Compound & Space group & System & Method & Volume [Å³ per atom] & lab value \\
\hline
cubic BaSr$_{3}$O$_{4}$ & Pm$\bar{3}$m, #221 & - & r2SCAN & 18.3 & - \\
trigonal HfNbRu$_{2}$N$_{4}$ & P3m1, #156 & - & LDA & 11.8 & - \\
Al3PSb2 & Imm2 & - & PBEsol+D3 & 25.9 & - \\
CaTi2O4-type MgAl$_{2}$O$_{4}$ & - & - & MACE-MPA-0 (machine-learned potential) & 8.8 & MgAl2O4 (Fd-3m): volume = 9.45 Å³/atom (diffraction) \\
triclinic CuAlCOCl$_{4}$ & P$\bar{1}$, #2 & under uniaxial strain of +1% in the [100] direction & LDA & 21.2 & unstrained CuAlCOCl4 (P-1): volume = 24.41 Å³/atom (298 K, diffraction) \\
trigonal Ti$_{2}$V$_{3}$S$_{4}$Se$_{6}$ & P3m1, #156 & - & r2SCAN+rVV10 & 20.0 & - \\
rhombohedral Zr$_{2}$ZnN & R$\bar{3}$m, #166 & - & PBEsol & 15.7 & - \\
TiRhPdCu & Pmmm & - & r2SCAN & 13.7 & - \\
orthorhombic ScGa$_{2}$AlN$_{4}$ & Amm2, #38 & under uniaxial strain of -0.75% in the [100] direction & mBEEF & 11.9 & - \\
tetragonal GaAl$_{2}$N$_{3}$ & P4/nmm, #129 & P = 5 GPa & r2SCAN & 8.5 & - \\
monoclinic Cd$_{3}$Ga$_{3}$Sb$_{3}$SeS$_{2}$ & Cm, #8 & - & MACE-MPA-0 (machine-learned potential) & 28.6 & - \\
KRbAl2S4 & Pm & - & SG4 & 30.5 & - \\
tetragonal Zr$_{2}$RuZn & P4/mmm, #123 & - & PET-MAD-S 1.6 (machine-learned potential) & 17.9 & - \\
CO2 & P42/mnm & at 4 GPa & PET-MAD-S 1.6+D3(BJ) (machine-learned potential) & 11.4 & CO2 (Pa-3) at ambient pressure: volume = 14.82 Å³/atom (150 K, diffraction) \\
monoclinic Ta$_{5}$Cr & C2/m, #12 & under uniaxial strain of +2% in the [001] direction & PET-OMat-S (machine-learned potential) & 17.3 & - \\
tetragonal FePtCoNi$_{5}$ & P4/mmm, #123 & - & PBEsol & 11.2 & - \\